geikielite (magnesium titanium trioxide) (space group #148) by revPBE, under hydrostatic pressure => K0 148 GPa [experimental value: bulk modulus 161 GPa (single crystal, high-pressure single-crystal X-ray diffraction)]
rocksalt lithium chloride (space group #225) by HSEsol => K0 36 GPa [experimental value: bulk modulus 31.68 GPa (rock salt, 295 K, adiabatic, ultrasonic pulse)]